Calculated properties

In experiments on LaS (Fm-3m), the Debye temperature is 276 K (NaCl type, calorimetric, from specific heat at helium temperatures). Within r2SCAN, rock salt LaS (space group Fm3̄m, No. 225) is found to have a VRH Poisson's ratio of 0.285, a longitudinal sound velocity vl (polycrystalline) of 5.036 km s⁻¹, a polycrystalline transverse sound velocity of 2.761 km s⁻¹ and a Debye temperature from elastic wave velocities of 311.3 K.

Within LDA, FeRb₃H₆ (space group Fm3̄m, No. 225) is found to have a VRH Poisson's ratio of 0.243, a longitudinal sound velocity vl (polycrystalline) of 3.693 km s⁻¹, a polycrystalline transverse sound velocity of 2.151 km s⁻¹ and a Debye temperature from elastic wave velocities of 291.3 K.

SrTiIrAl (space group F-43m) was studied in B1WC, where its VRH Poisson's ratio equals 0.439.

Within r2SCAN, NiPtBa₂S₆ (space group Fm3̄m, No. 225) is found to have a VRH Poisson's ratio of 0.417, a longitudinal sound velocity vl (polycrystalline) of 4.154 km s⁻¹, a polycrystalline transverse sound velocity of 1.569 km s⁻¹ and a Debye temperature from elastic wave velocities of 191.1 K.

WMnP₂ (space group P6₃/mmc, No. 194) was studied in PBEsol, where its VRH Poisson's ratio equals 0.232, its longitudinal sound velocity vl (polycrystalline) equals 6.430 km s⁻¹, its polycrystalline transverse sound velocity equals 3.797 km s⁻¹ and its Debye temperature from elastic wave velocities equals 530.5 K.

Within PBEsol, Pt₇W (space group Fm3̄m, No. 225) is found to have a VRH Poisson's ratio of 0.366, a longitudinal sound velocity vl (polycrystalline) of 4.417 km s⁻¹, a polycrystalline transverse sound velocity of 2.030 km s⁻¹ and a Debye temperature from elastic wave velocities of 275.7 K.

Within HSE06, PbRhTiLi (space group F4̄3m, No. 216) is found to have a VRH Poisson's ratio of 0.332, a longitudinal sound velocity vl (polycrystalline) of 4.585 km s⁻¹, a polycrystalline transverse sound velocity of 2.298 km s⁻¹ and a Debye temperature from elastic wave velocities of 305.9 K.

In the lab, FeSi (P213) shows a Debye temperature of 690 K (from elastic constants, ultrasonic elastic constants). epsilon-FeSi (space group P213) was studied in HSE06, where its VRH Poisson's ratio equals 0.209, its longitudinal sound velocity vl (polycrystalline) equals 8.736 km s⁻¹, its polycrystalline transverse sound velocity equals 5.296 km s⁻¹ and its Debye temperature from elastic wave velocities equals 795.3 K.

Cs₃H₂F (space group I4/mmm, No. 139) was studied in PBEsol, where its VRH Poisson's ratio equals 0.246, its longitudinal sound velocity vl (polycrystalline) equals 2.518 km s⁻¹, its polycrystalline transverse sound velocity equals 1.462 km s⁻¹ and its Debye temperature from elastic wave velocities equals 157.6 K.

Within PBEsol, PtMgLiSb (space group F4̄3m, No. 216) is found to have a VRH Poisson's ratio of 0.337, a longitudinal sound velocity vl (polycrystalline) of 4.031 km s⁻¹, a polycrystalline transverse sound velocity of 2.000 km s⁻¹ and a Debye temperature from elastic wave velocities of 260.7 K.

Within rev-vdW-DF2, TaMo (space group Fd-3m) (on the lattice of WMo) is found to have a VRH Poisson's ratio of 0.355, a longitudinal sound velocity vl (polycrystalline) of 5.297 km s⁻¹, a polycrystalline transverse sound velocity of 2.509 km s⁻¹ and a Debye temperature from elastic wave velocities of 334.5 K.

Within SG4, Pd₇Rh (space group Fm3̄m, No. 225) is found to have a VRH Poisson's ratio of 0.357, a longitudinal sound velocity vl (polycrystalline) of 5.013 km s⁻¹, a polycrystalline transverse sound velocity of 2.364 km s⁻¹ and a Debye temperature from elastic wave velocities of 325.8 K.

Within HISS, CaSiS₃ (space group Pm3̄m, No. 221) is found to have a VRH Poisson's ratio of 0.269, a longitudinal sound velocity vl (polycrystalline) of 7.197 km s⁻¹, a polycrystalline transverse sound velocity of 4.047 km s⁻¹ and a Debye temperature from elastic wave velocities of 502.5 K.

Within PBEsol, VLaSrO₄ (space group I4mm, No. 107) is found to have a VRH Poisson's ratio of 0.288, a longitudinal sound velocity vl (polycrystalline) of 6.462 km s⁻¹, a polycrystalline transverse sound velocity of 3.527 km s⁻¹ and a Debye temperature from elastic wave velocities of 497.3 K.

PbLu₃C (space group Pm3̄m, No. 221) (in the Lu₃SnC lattice) was studied in r2SCAN, where its VRH Poisson's ratio equals 0.206, its longitudinal sound velocity vl (polycrystalline) equals 4.117 km s⁻¹, its polycrystalline transverse sound velocity equals 2.506 km s⁻¹ and its Debye temperature from elastic wave velocities equals 297.4 K.

Within PBEsol, TiSb (space group P2₁3, No. 198) (in the ZrSb lattice) is found to have a VRH Poisson's ratio of 0.229, a longitudinal sound velocity vl (polycrystalline) of 4.024 km s⁻¹, a polycrystalline transverse sound velocity of 2.385 km s⁻¹ and a Debye temperature from elastic wave velocities of 280.3 K.

Within HSE06, WRu2Zn (space group Fm-3m) is found to have a VRH Poisson's ratio of 0.289, a longitudinal sound velocity vl (polycrystalline) of 5.968 km s⁻¹, a polycrystalline transverse sound velocity of 3.250 km s⁻¹ and a Debye temperature from elastic wave velocities of 448.7 K.

Within HSE12s, RuTa₇ (space group Im3̄m, No. 229) is found to have a VRH Poisson's ratio of 0.394, a longitudinal sound velocity vl (polycrystalline) of 4.169 km s⁻¹, a polycrystalline transverse sound velocity of 1.742 km s⁻¹ and a Debye temperature from elastic wave velocities of 226.7 K.

Within BEEF-vdW, AlTi₇N₂ (space group Fm3̄m, No. 225) is found to have a VRH Poisson's ratio of 0.301, a longitudinal sound velocity vl (polycrystalline) of 7.562 km s⁻¹, a polycrystalline transverse sound velocity of 4.031 km s⁻¹ and a Debye temperature from elastic wave velocities of 552.2 K.

AlGeS₃ (space group P3̄1m, No. 162) (in the InGeS₃ lattice) was studied in PET-OMAD-S+D3(BJ) (machine-learned potential), where its VRH Poisson's ratio equals 0.229.

Within r2SCAN, InFeRuV (space group F4̄3m, No. 216) is found to have a VRH Poisson's ratio of 0.312, a longitudinal sound velocity vl (polycrystalline) of 5.995 km s⁻¹, a polycrystalline transverse sound velocity of 3.137 km s⁻¹ and a Debye temperature from elastic wave velocities of 433.8 K.

Within r2SCAN, AlMnNb₆ (space group Pm3̄, No. 200) is found to have a VRH Poisson's ratio of 0.320, a longitudinal sound velocity vl (polycrystalline) of 6.025 km s⁻¹, a polycrystalline transverse sound velocity of 3.098 km s⁻¹ and a Debye temperature from elastic wave velocities of 403.4 K.

Within GAM, ScP (space group Fm3̄m, No. 225) (in the GaP lattice) is found to have a VRH Poisson's ratio of 0.258, a longitudinal sound velocity vl (polycrystalline) of 7.659 km s⁻¹, a polycrystalline transverse sound velocity of 4.373 km s⁻¹ and a Debye temperature from elastic wave velocities of 561.9 K.

cubic perovskite BaSiO3 (space group Pm-3m) was studied in PBEsol, where its VRH Poisson's ratio equals 0.221, its longitudinal sound velocity vl (polycrystalline) equals 7.632 km s⁻¹, its polycrystalline transverse sound velocity equals 4.566 km s⁻¹ and its Debye temperature from elastic wave velocities equals 681.0 K.

Within r2SCAN, Pd₃Ni (space group Cmmm, No. 65) (in the PtPd₃ lattice) is found to have a VRH Poisson's ratio of 0.318, a longitudinal sound velocity vl (polycrystalline) of 4.395 km s⁻¹, a polycrystalline transverse sound velocity of 2.270 km s⁻¹ and a Debye temperature from elastic wave velocities of 307.0 K.

CuAgRuCo (space group Pmm2, No. 25) was studied in r2SCAN, where its VRH Poisson's ratio equals 0.349, its longitudinal sound velocity vl (polycrystalline) equals 4.888 km s⁻¹, its polycrystalline transverse sound velocity equals 2.352 km s⁻¹ and its Debye temperature from elastic wave velocities equals 329.4 K.

Within PBEsol, Sn3CdS4 (space group Pm-3m) (on the lattice of Sn3ZnS4) is found to have a VRH Poisson's ratio of 0.330, a longitudinal sound velocity vl (polycrystalline) of 4.474 km s⁻¹, a polycrystalline transverse sound velocity of 2.255 km s⁻¹ and a Debye temperature from elastic wave velocities of 269.3 K.

Measurements on GeTe (R3m) at ambient pressure find a Poisson's ratio of 0.27 (resonant ultrasound spectroscopy at room temperature). Within r2SCAN+rVV10, β-GeTe (at a pressure of 2 GPa) is found to have a VRH Poisson's ratio of 0.188.

SnIr₇ (space group Fm3̄m, No. 225) (in the Pt₇Sn lattice) was studied in r2SCAN, where its VRH Poisson's ratio equals 0.252, its longitudinal sound velocity vl (polycrystalline) equals 4.668 km s⁻¹, its polycrystalline transverse sound velocity equals 2.687 km s⁻¹ and its Debye temperature from elastic wave velocities equals 353.7 K.

Within r2SCAN, CdBa₂SeO₆ (space group Fm3̄m, No. 225) is found to have a VRH Poisson's ratio of 0.280, a longitudinal sound velocity vl (polycrystalline) of 5.684 km s⁻¹, a polycrystalline transverse sound velocity of 3.140 km s⁻¹ and a Debye temperature from elastic wave velocities of 435.3 K.

Within BEEF-vdW, AlHf₇N₂ (space group Fm3̄m, No. 225) (in the Ti₇AlN₂ lattice) is found to have a VRH Poisson's ratio of 0.325, a longitudinal sound velocity vl (polycrystalline) of 5.832 km s⁻¹, a polycrystalline transverse sound velocity of 2.967 km s⁻¹ and a Debye temperature from elastic wave velocities of 407.6 K.

2H-NbSe2 (space group P63/mmc) was studied in HSE06+D3(BJ), where its VRH Poisson's ratio equals 0.282.